DFT results

According to MS2, B33 ZrNi (Cmcm, #63) has a formation energy of -0.44 eV per atom. In experiments on it, the formation enthalpy is -101 kJ/mol (298 K, direct synthesis calorimetry). At the r2SCANh level, rock-salt rubidium chloride (Fm3̄m, #225) shows a formation energy of -2.24 eV per atom. When it is measured, the formation enthalpy is -435.4 kJ/mol, or -2.256 eV/atom (B1, 298.15 K). At the DFT-r2SCAN level, roquesite (copper indium sulfide) shows a formation energy of -0.64 eV per atom. Experiment gives CuInS2 (I-42d) a formation enthalpy of -221.7 kJ/mol, or -0.5744 eV/atom. At the vdW-DF3-opt2 level, rock-salt niobium nitride shows a formation energy of -1.19 eV per atom. As measured, NbN (hexagonal) has a formation enthalpy of -55.9 kcal/mol (298 K). At the AM05 level, B33 HfPt (Cmcm, #63) shows a formation energy of -1.10 eV per atom. In the lab, it shows a formation enthalpy of -226 kJ/mol (experimental value quoted from Gachon et al.). According to rVV10, cubic silicon nitride has a formation energy of -0.91 eV per atom. In the lab, it shows a formation enthalpy of -776 kJ/mol, or -1.149 eV/atom (powder, oxide melt drop solution calorimetry). At the revPBE+D3 level, Yb₂Ni₁₂P₇ (P6̄, #174) shows a formation energy of -0.87 eV per atom. At the HSEsol level, wadeite-type potassium tetrasilicate shows a formation energy of -2.83 eV per atom. When K2Si4O9 (phase not stated) is measured, the formation enthalpy is -4315.8 kJ/mol, or -2.982 eV/atom (298 K).